Computed values

crystal	space group	system	method	remark	result	experiment
FrLiHgTeSe	C222$_1$	-	DFT (PBEsol)	doubtful	static dielectric constant κ 14.1	-
LaZrCo2Pb2	P-3m1	-	DFT (r2SCAN)	-	E$_{form}$ -0.27 eV atom⁻¹	-
Nb$_2$RuN	P-6m2	-	hybrid DFT (HSE06)	-	computed energy gap 0.00 eV	-
Cu2Al	Fm-3m	-	DFT (PBEsol)	without LO-TO splitting	highest phonon wavenumber at q = 0 (without LO–TO splitting) 330 cm⁻¹	-
YInBr$_6$	C2	-	rVV10	doubtful	harmonic mean of the directional hole effective masses 1.450 mₑ	-
Cu$_2$ZnCl$_4$	P-42m	-	DFT (PBEsol)	-	computed minimum direct band gap 1.308 eV	-
Cu$_4$AgAl$_5$	P4/mmm	-	hybrid DFT (HSE06)	-	DOS within ~0.2 eV of E$_F$ 0.254 states/eV per atom	-
Al$_2$BP$_3$	Imm2	-	hybrid DFT (HSE06)	-	computed minimum direct band gap 1.901 eV	-
ordered Mg$_{0.5}$Zn$_{0.5}$PbBr$_4$	C2/m	-	B1WC	-	computed minimum direct band gap 4.040 eV	-
TaV$_2$C$_2$	R-3m	-	AM05	-	E$_{form}$ -0.56 eV atom⁻¹	-
A15 Nb$_3$Ge	-	uniaxially strained by +0.75% along [110]	hybrid DFT (HSE06)	-	atomic volume 16.9 Å³/atom	unstrained Nb3Ge (Pm-3n): volume = 17.25 Å³/atom (diffraction)
Zr$_2$AgAl	P4/mmm	-	PET-OMAD-S (machine-learned potential)	without LO-TO splitting	highest phonon wavenumber at q = 0 (without LO–TO splitting) 320 cm⁻¹	-
RhAg$_2$	I4/mmm	-	DFT (PBEsol)	-	magnetic moment 0.10 μB/atom	-
ordered TiNiGe$_{0.5}$Si$_{0.5}$	R3m	-	PET-OMat-S (machine-learned potential)	-	bulk modulus B 150 GPa	-
Ni3FeAl4	P4/mmm	-	DFT (PBEsol)	-	atomic volume 11.6 Å³/atom	-
Ba$_2$Nb$_2$O$_7$	C2/m	-	DFT (LDA)	without LO-TO splitting	highest phonon wavenumber at q = 0 (without LO–TO splitting) 898 cm⁻¹	-
BeMg$_2$Zn$_2$Te$_5$	R3m	uniaxially strained by -1.2% along [1-100]	DFT (r2SCAN)	-	lowest ω$_{opt}$(Γ) (< 0 if imaginary) 27.82 cm⁻¹; average ε$_∞$ 6.408; long-wavelength index of refraction (isotropic average) 2.531	-
CaMg$_2$PAs	P3m1	-	hybrid DFT (HSE06)	-	computed energy gap 2.02 eV	-
RhScAl$_2$S$_6$	R-3	-	DFT (r2SCAN)	-	E$_{form}$ -1.25 eV atom⁻¹	-
CsBiTe$_2$	R3m	-	DFT (r2SCAN)	-	atomic volume 41.6 Å³/atom	-
ZrSSe	P2$_1$/m	-	MS-PBEl	-	computed energy gap 0.85 eV	ZrSSe (alloy, P-3m1): band gap = 1.32 eV (optical absorption)
Y6Zn2Al3In	I4mm	-	PET-OMat-S (machine-learned potential)	-	bulk modulus B 61 GPa	-
Ga$_2$AlP$_2$As	Imm2	+3% biaxial strain in (010), no Poisson relaxation	DFT (PBEsol)	doubtful	static dielectric constant κ 13.5	-
Ca3AuN	Pm-3m	+1.2% uniaxial strain along [001]	PET-MAD-S 1.6 (machine-learned potential)	-	strain energy per atom 0.971 meV/atom; uniaxial tensile stress (negative in compression) 1.158 GPa	-